Calculated properties

1. sillenite Bi12GeO20, using r2SCAN+D4 cell and atomic positions: r2SCAN (remark: of the electrons alone, at long wavelengths) real part of the refractive index 2.40, birefringence 0.000 [expt.: refractive index 2.55 (body-centred cubic, at 510 nm, 298 K)]
2. gamma-CuI: revPBE+D3 clamped-ion dielectric permittivity ε(∞) 6.37 [expt.: electronic permittivity 5.5 (optical dielectric constant)]
3. BiTeI in P3m1: HSEsol maximum Gamma-point phonon wavenumber with the LO-TO correction 159 cm^-1
4. Sn2Pd in I41/acd, no. 142: BLYP unit cell dimension a 6.747 Å, cell parameter along the c axis 25.656 Å [expt.: a = 6.49, c = 24.39 Å (low-temperature, tI48)]
5. TiBr2 in P-3m1, no. 164: revPBE Ti spin magnetic moment ms 1.44 Bohr magnetons
6. tetradymite-type Sb2Te2Se in R-3m, no. 166: optB88-vdW longitudinal sound speed cl 3.11 km s⁻¹, shear wave velocity 1.80 km s⁻¹, Debye temperature 181 K
7. austenitic GaMnNi2: MS2 unit cell dimension a 5.756 Å [expt.: a = 5.825 Å (cubic L2_1 Heusler austenite, powder, neutron diffraction)]
8. α-KHF2: revPBE (remark: the highest of several in any direction) longitudinal optical phonon frequency at the Γ point 1644 cm^-1
9. rock-salt LaS in Fm-3m: PET-OMat, harmonic, on a structure that the potential relaxed and DFT didn't (remark: without LO-TO splitting) highest-frequency Γ mode without LO–TO splitting 251 cm^-1
10. KInS2 in C2/c: revTPSS V/N 28.8 A^3/atom [expt.: volume 27.91 Å³/atom (diffraction)]
11. K2SO4 in Pnma: revPBE+D3 ΔHf -1.92 eV atom⁻¹ [expt.: formation enthalpy -1434 kJ/mol (298 K)]
12. sillenite-type Bi12SiO20: r2SCAN+rVV10 orientation-averaged shear modulus G 36.0 GPa, Young's modulus of a randomly oriented polycrystal 92.2 GPa, isotropic Poisson's ratio 0.281, c11 142 GPa, c12 33.9 GPa, c13 33.9 GPa [expt.: shear modulus 33 GPa, Young's modulus 84 GPa, Poisson's ratio 0.28, C11 129.8 GPa (cubic, single crystal, 298 K), C12 29.7 GPa (cubic, single crystal, 298 K)]
13. β-AuTi3: r2SCANh V/N 16.4 A^3/atom [expt.: volume 16.54 Å³/atom (diffraction)]
14. C15 Al2Lu: HSEsol ΔHf -0.54 eV atom⁻¹
15. Os2La in P63/mmc, no. 194: HSEsol Os spin magnetic moment ms 0.19 Bohr magnetons
16. Bi5Ti3Cs in P6/mmm, no. 191: RPBE net magnetic moment μ 0.00 μB per atom
17. Al20V2La in Fd-3m, no. 227: PBE+D3 V/N 16.2 A^3/atom [expt.: volume 16.99 Å³/atom (diffraction)]
18. RhLa in Cmcm, no. 63: MACE-MPA-0 (a learned potential that was trained on PBE), at its own relaxed structure and not DFT's V/N 24.0 A^3/atom
19. bixbyite-type Tm2S3: RPBE unit cell dimension a 12.679 Å [expt.: a = 12.449 Å (θ, Mn2O3 type)]
20. A15 AlNb3: BEEF-vdW, with its ensemble's spread ΔHf -0.19 eV atom⁻¹ [expt.: formation enthalpy -77 kJ/mol (powder, 298 K, Knudsen effusion vapour pressure)]
21. RuO2 in Pa-3: LDA Ru spin magnetic moment ms 0.00 Bohr magnetons
22. 2-MnP4 in P-1, no. 2: r2SCAN+D3 unit cell dimension a 5.071 Å, unit-cell parameter b 5.783 Å, cell parameter along the c axis 5.816 Å, interaxial angle alpha 107.25 deg, β angle 115.90 deg, lattice angle γ 93.79 deg [expt.: a = 5.861, b = 5.104, c = 5.836 Å (diffraction, on the paper's own axes)]
23. InRbS2 in C2/c, no. 15: B3LYP V/N 31.9 A^3/atom [expt.: volume 29.33 Å³/atom (diffraction)]
24. NaB3O5 in P21/c, no. 14: revPBE unit cell dimension a 9.484 Å, unit-cell parameter b 11.162 Å, cell parameter along the c axis 12.358 Å, β angle 91.74 deg
25. InTi2C MAX phase: PBEsol, Reuss's bound at 300 K, on the crystal relaxed again in that B0 133 GPa [expt.: bulk modulus 148 GPa (211 MAX phase, hexagonal, powder, 300 K, high-pressure synchrotron XRD in DAC)]
26. MoNa3O4Cl in P4/nmm, no. 129: BEEF-vdW calculated smallest valence-to-conduction band separation at the same k-point 4.30 eV
27. CuRb2Cl4 in Cmce, no. 64: revPBE unit cell dimension a 16.005 Å, unit-cell parameter b 7.650 Å, cell parameter along the c axis 7.650 Å [expt.: a = 15.534, b = 7.197, c = 7.187 Å (diffraction, on the paper's own axes)]
28. C15 Co2Hf: HSEsol Hf spin magnetic moment ms 0.28 Bohr magnetons, Co spin magnetic moment ms 1.97 Bohr magnetons
29. Cs3Sb2Br9 in P-3m1, no. 164, cell and ions relaxed in r2SCAN+rVV10: DD-r2SCANH with spin-orbit coupling calculated band gap 2.91 eV [expt.: band gap 2.36 eV (trigonal)]
30. L12 Al3Sc in Pm-3m, no. 221: r2SCAN+rVV10 orientation-averaged shear modulus G 81.0 GPa, Young's modulus of a randomly oriented polycrystal 189 GPa, isotropic Poisson's ratio 0.169, c11 200 GPa, c12 43.1 GPa, c13 43.1 GPa [expt.: shear modulus 68 GPa (L1_2, 298 K), Young's modulus 166 GPa (295 K), Poisson's ratio 0.22 (L1_2, 298 K)]
31. kesterite ZnCu2GeS4 in I-4, no. 82, structure relaxed at the r²SCAN level: DD-RSH-CAM with spin-orbit coupling calculated band gap 2.42 eV [expt.: band gap 2.07 eV (300 K, optical transmission)]
32. MgZn2-type Ru2Gd: r2SCAN+rVV10 V/N 17.7 A^3/atom